First-principles data

| Crystal | Space group | Case | Functional | Remark | Result | experiment |
|---|---|---|---|---|---|---|
| BaCaO6Sn2 | Pm | - | DFT-r2SCAN | doubtful | reciprocal of the direction-averaged inverse hole effective mass 1.192 m0 | - |
| Se6TiW2 | R-3 | - | PET-MAD-S 1.6 (machine-learned potential) | doubtful: it includes the strain energy of another functional's geometry | formation energy -0.66 eV per atom | - |
| TiV4Si3 | I4/mcm | +2.4% biaxial strain in the (001) plane | rSCAN | doubtful: the average over energy may be far from the value at the Fermi level itself, and can even change the other way | density of states N(E) averaged over approximately EF ± 0.4 eV 0.742 states/eV per atom | - |
| Cd2SeSO8 | Amm2 | -1.6% biaxial strain in the (001) plane | GLLB-SC | - | theoretical direct gap Eg,dir 4.634 eV | - |
| A15 V3Pt | Pm-3n | - | DFT-PBEsol | - | theoretical energy band gap 0.00 eV | band gap 0 eV (a metal, no gap) |
| Zn5Se2Te3 | I-4m2 | -3% uniaxial strain along [001] | DFT-PBE | - | a 4.302 Å; c-axis length 29.01 Å; density 5.367 g/cm^3; mean NN distance 2.572 Å; minimum distance from Se to its nearest neighbors 2.525 Å; longest Se–neighbour distance in the first coordination sphere 2.526 Å | - |
| CdSSeSn | R3m | cell parameters taken from SnGeSSe | DFT-PBEsol | - | softest optical mode frequency at q = 0 (negative if unstable) 75.91 cm^-1 | - |
| N2NbTi | P4/mmm | biaxial ε∥ = -0.75%, (001) plane | DFT-PBEsol | - | density of states N(E) averaged over approximately EF ± 0.2 eV 0.461 states/eV per atom; mean Fermi speed 7.799 10⁵ m/s; energy relative to the unstrained structure 2.744 meV/atom; average in-plane stress (tensile positive) -5.564 GPa | - |
| AgIn | Pm-3m | - | DFT-r2SCAN | - | formation energy 0.05 eV per atom | - |
| N8PbSi5 | F-43m | - | PET-OMAD-S (machine-learned potential) | - | VRH shear modulus G 172.1 GPa; E_Hill 427.2 GPa; second-order elastic constant C11 410.2 GPa; second-order elastic constant C12 207.1 GPa; second-order elastic constant C44 245.1 GPa | - |
| Ge2SbScTe5 | P3m1 | biaxial ε∥ = +1%, (0001) plane | rev-vdW-DF2 | - | energy relative to the unstrained structure 1.396 meV/atom; average in-plane stress (tensile positive) 0.790 GPa | - |
| CoCuSb6 | Pmn21 | +3% uniaxial strain along [010] | DFT (LDA) | - | mean atomic volume 23.0 Å3/atom | - |
| magnesium ferrite (MgFe2O4) | I41/amd | under uniaxial strain of -1.6% in the [100] direction | rigid-ion Morse (force field) | - | mean atomic volume 10.3 Å3/atom | unstrained MgFe2O4 (P4122): volume 9.98 Å³/atom (diffraction) |
| hafnium diselenide (HfSe2) | - | two-dimensional crystal | DFT-r2SCAN | - | theoretical direct gap Eg,dir 1.822 eV | - |
| MoSe8TaW2 | Pmm2 | +2% (010) biaxial strain, out-of-plane dimension fixed | GFN1-xTB (tight binding) | - | density of states N(E) averaged over approximately EF ± 0.4 eV 0.287 states/eV per atom; energy relative to the unstrained structure 8.578 meV/atom; average in-plane stress (tensile positive) 3.499 GPa | - |
| Se10Sn2Ti2W | - | two-dimensional crystal | DFT-PBE | - | density of states N(E) averaged over approximately EF ± 0.2 eV 0.401 states/eV per atom | - |